According to evGW@r2SCAN, Li₃AgCl₄ [R3m, no. 160] (ε_biax = -1% in the (0001) plane) has a computed band gap Eg of 5.98 eV. At the mBJ+SOC level, Be₂SSe [I-42d, no. 122] shows a computed band gap Eg of 3.80 eV. According to r2SCAN meta-GGA, AcAgOSe [P4/nmm, no. 129] (ε_biax = +1.5% in the (110) plane) has a computed band gap Eg of 1.43 eV. According to WC, CsRbLiSb [P2₁/m, no. 11] has a computed band gap Eg of 0.88 eV. According to optB88-vdW, SrPt₂Al [R-3m, no. 166] has a computed band gap Eg of 0.00 eV. According to EV93, YInO₃ (yttrium indate) [Cm, no. 8] has a computed band gap Eg of 2.69 eV. Experimentally, YInO3 (P63cm) has a band gap of 3.8 eV (powder, diffuse reflectance edge). According to RS-DDH, Ba₃Ti₂O₇ [I4/mmm, no. 139] has a computed band gap Eg of 3.74 eV. According to PBEsol+D3, RbMg₄Sb₃ [P4/mmm, no. 123] has a computed band gap Eg of 0.82 eV. According to HSE06 hybrid DFT, InGaP2 [P3m1] (-2.25% uniaxial strain along [1-100], other dimensions held) has a computed band gap Eg of 1.53 eV. When InGaP2 (phase not stated) is measured, the band gap is 1.83 eV (p-type). According to DFT-LDA, NbPd2Cu [P4/mmm] has a computed band gap Eg of 0.00 eV. According to HSE06 hybrid DFT, Ag₂MnPbS₄ [I-42m, no. 121] (remark: doubtful: it relaxed to a cell whose proportions differ from the given one's by over 8%) has a computed band gap Eg of 0.36 eV. According to HSE06 hybrid DFT, ScAuSe₂ [R3m, no. 160] has a computed band gap Eg of 1.06 eV.